Calculations on monoclinic O4SiSn in P2 with PBEsol yield a mean electron mass of 0.46 electron masses.
Calculations on CsCl-type CoFe (-1% [110] uniaxial strain) with PBE yield a net moment of 2.3 μB per atom. In the lab, unstrained CoFe (Pm-3m) shows a saturation moment per atom of 2.5 μB (0 K).
With PBE, we obtain for In2GaAlO6 in R3 (+0.8% biaxial strain in the (0001) plane) an energy relative to the unstrained cell of 1.693 meV/atom and a mean in-plane stress, positive in tension of 3.232 GPa.
With MS2, we obtain for hexagonal SeTeW in P-6m2 a calculated band gap of 0.7 eV.
With rSCAN, we obtain for hexagonal indium monosulfide (InS) in P63mc (remark: doubtful) a density of states within about 0.2 eV of the Fermi level of 0.495 states/eV per atom and a mean Fermi velocity of 5.341 10⁵ m/s.
With rev-vdW-DF2, we obtain for monoclinic HfN2Zr in C2/m (C2/m configuration) (remark: doubtful: it includes the strain energy of another functional's geometry) an energy of formation of -2.0 eV per atom.
With PBE, we obtain for Ti in P6/mmm (remark: without LO-TO splitting) a top optical phonon of 215 cm⁻¹.
Calculations on schiavinatoite (BNbO4) (sheared by +3% between the [110] and [001] axes) with PBEsol yield a hole mass (harmonic mean over directions) of 1.889 m_e.
Calculations on an isolated sheet of Hf2S2SeTe with HSE06@PBE yield an electron affinity of 4.5 eV.
With PBE+U, we obtain for orthorhombic CdF6KMn in Imma a volume of 16 Å³ per atom.
With LDA, we obtain for trigonal Cu3OS5Zn3 in P3m1 (at a pressure of 2 GPa) a density of states within about 0.4 eV of the Fermi level of 0.233 states/eV per atom.
With PBE+D4, we obtain for an isolated sheet of indium monotelluride (InTe) an energy of formation of -0.2 eV per atom.
With r2SCAN, we obtain for hexagonal Mg2O3Zn in P-6m2 a volume of 11 Å³ per atom.
With r2SCAN, we obtain for monoclinic GeIn2O7Si in C2/m (C2/m ordered phase, 0% dissimilar pairs) an energy relative to the Cm order of 2.290 meV/atom.
With LDA, we obtain for Mg3SSe2 in P-3m1 an energy of formation of -1.3 eV per atom.
Calculations on rhombohedral GaO3Sc in R-3 (+0.75% [11-20] uniaxial strain) with PBEsol yield a lattice constant a of 5.161 Å, a lattice constant c of 13.80 Å, a density of 5.065 g/cm³, a mean distance to the nearest neighbour of 1.969 Å, a shortest distance from Ga to its first shell of neighbours of 1.948 Å and a longest distance from Ga to its first shell of neighbours of 2.098 Å.
With GW (G₀W₀@PBE), we obtain for β-gallium(II) sulfide in P63/mmc a calculated band gap of 2.3 eV. When it is measured, the band gap is 2.58 eV (2H beta layered hexagonal, 300 K, optical absorption).
Calculations on tetragonal aluminum (Al) in I4/mmm with PET-OMAD-S (machine-learned potential) yield an energy relative to the fcc structure of 75.31 meV/atom.
Calculations on hexagonal MoS4W in P-6m2 (+2.25% (0001) biaxial strain) with optB88-vdW yield a calculated smallest direct gap of 1.246 eV. In the lab, unstrained Mo0.5W0.5S2 (alloy, 2H, P63/mmc) shows a smallest direct gap of 1.94 eV (80 K, reflectance spectroscopy).
With PBE, we obtain for cubic beryllium (Be) in Im-3m a density of states within about 0.2 eV of the Fermi level of 0.110 states/eV per atom.
With PBEsol, we obtain for rhombohedral GeMg2O6Ti in R3 an elastic Debye temperature of 696.6 K.
Calculations on orthorhombic GeO8Si3 in Cmmm with PBE (remark: doubtful: it includes the strain energy of another functional's geometry) yield an energy relative to the Immm order of -2.925 meV/atom.
Calculations on PdRu in P4/mmm (on the lattice of NiRu) with PBEsol yield a mean distance to the nearest neighbour of 2.559 Å and a mean distance from the Pd site to its 12 nearest neighbours of 2.564 Å.
With LDA, we obtain for orthorhombic AsIn3P2 in Imm2 (+3% [100] uniaxial strain) (remark: doubtful: the gap is so narrow that the bands may be crossed or inverted) a calculated band gap of 0.0 eV.